DFT results

The (11$\bar{2}$0) facet of trigonal PbSi$_{2}$Ge$_{3}$ (P3m1, #156) (slab thickness = 6.2 Å) was studied in DFT (PBE), where its calculated E$_{g}$ equals 0.00 eV.
The (010) facet of monoclinic Co$_{4}$ZrCaSi$_{4}$ (C2/m, #12) (slab thickness = 5.7 Å) was studied in DFT (PBEsol), where its calculated E$_{g}$ equals 0.00 eV.
The (100) surface of KO3Cl (Pnma) (13.8 Å film) was studied in r2SCAN meta-GGA, where its calculated E$_{g}$ equals 5.82 eV. As measured, bulk KO3Cl (P21/m) has a band gap of 8.0 eV (reflection and photoemission yield spectra).
Within HSE06@PBE, CuPt-ordered GaInP$_{2}$ is found to have a calculated E$_{g}$ of 1.21 eV. Experiment gives it a band gap of 1.8 eV (CuPt-ordered, 298 K, spontaneously ordered sample, approximate value).
Within optB88-vdW, the (110) facet of cubic BiIn (F$\bar{4}$3m, #216) (slab thickness = 11.8 Å) (remark: doubtful: the gap is so narrow that the bands may be crossed or inverted) is found to have a calculated E$_{g}$ of 0.02 eV.
Within DFT (PBEsol), the (100) surface of Te8S (C2) (11.0 Å film) (remark: doubtful: the k-points may have missed a band edge, or a crossing of bands) is found to have a calculated E$_{g}$ of 0.85 eV.
The (001) facet of tetragonal Nb$_{4}$TaN$_{5}$ (I4/m, #87) (slab thickness = 6.5 Å) was studied in DFT (PBE), where its calculated E$_{g}$ equals 0.00 eV.
Within HSE06 hybrid DFT, orthorhombic InAlSc$_{2}$N$_{4}$ (Cmmm, #65) is found to have a calculated E$_{g}$ of 2.08 eV.
The (110) surface of rock-salt SrTe (Fm-3m) (11.9 Å film) was studied in r2SCAN meta-GGA, where its calculated E$_{g}$ equals 1.82 eV. Experiment gives bulk SrTe (Fm-3m) a smallest direct gap of 3.6 eV (optical spectroscopy).
Within r2SCAN meta-GGA, the (110) facet of tetragonal Ba$_{2}$S$_{3}$ (I4$_{1}$md, #109) (slab thickness = 8.3 Å) is found to have a calculated E$_{g}$ of 2.47 eV.
A sheet of Sb4SeS5 was studied in PBE0@PBE, where its calculated E$_{g}$ equals 1.73 eV.
Within LAK, cuprite-type Ag$_{2}$O is found to have a calculated E$_{g}$ of 0.42 eV. Experimentally, it has a band gap of 1.46 eV (p-type).